DFT results

compound  space group  system  expt.  functional  result
(111)-oriented silicon with 66.7% F and 33.3% H surface coverage at −1.5% strain  -  -  -  VASP (PBE)  grafting energy E_graft -0.576 eV per site; ionization potential 5.92 eV; electron affinity 5.49 eV
I4MgSn  C2/m  -  -  vdW-DF-cx  enthalpy of formation -0.78 eV/atom
ThNH  P42/mmc  -  -  hybrid DFT (HSE06)  calculated band gap 2.22 eV
TiO2(B)  C2/m  -  density 3.73 g/cm³ (TiO2(B), monoclinic); TiO2 (phase not stated): cohesive energy 436 kcal/mol, or 6.3 eV per atom (298 K)  r²SCAN+rVV10  mass density 3.74 g cm⁻³; formation energy ΔE_cp relative to the most competing phases 13 meV atom⁻¹; cohesive energy 6.90 eV/atom
BiK3S3  P213  -  -  r²SCAN+rVV10  calculated band gap 2.88 eV
ZnTe  F-43m  (110) surface  ionisation energy 5.76 eV ((110) face); ZnTe (F-43m): electron affinity 3.53 eV  band alignment in G0W0 (on r²SCAN's bands)  G₀W₀ ionisation potential (IP) 6.19 eV; E_vac − E_CBM (G0W0, most stable face) 3.55 eV
RuTa8Th  P4/nmm  (001) facet  -  DFT (r2SCAN)  surface energy σ 0.98 J/m^2
half-Heusler LaPtBi  F-43m  (100) surface  -  DFT-PBE  surface energy σ 0.76 J/m^2
Ca3Pd2  R-3  -  -  DFT (r2SCAN)  enthalpy of formation -0.62 eV/atom
As2La3Sb  P-3m1  (01-12) facet  -  r²SCAN+rVV10  electron work function 3.80 eV
F6KSrY  Imm2  -  -  DFT (r2SCAN)  average volume per atom 15.5 Å³ per atom
BaSrPt4  F-43m  -  -  DFT-PBE  mass density 13.23 g cm⁻³; formation energy ΔE_cp relative to the most competing phases 13 meV atom⁻¹; cohesive energy 5.07 eV/atom; density of states at the Fermi level 0.73 per eV per atom
wurtzite AlN  P63mc  -  -  r²SCAN+rVV10  net magnetization 0.00 μB per atom
Co2LuTl  Pmma  -  -  DFT (r2SCAN)  mass density 11.62 g cm⁻³; formation energy ΔE_cp relative to the most competing phases 38 meV atom⁻¹; cohesive energy 4.11 eV/atom; density of states at the Fermi level 0.51 per eV per atom
GaLaMg  P-62m  -  -  DFT (r2SCAN)  mass density 5.04 g cm⁻³; formation energy ΔE_cp relative to the most competing phases -45 meV atom⁻¹; cohesive energy 3.38 eV/atom; density of states at the Fermi level 0.14 per eV per atom
CuS2Zn  I-42d  (110) facet  -  DFT (r2SCAN)  surface energy σ 0.55 J/m^2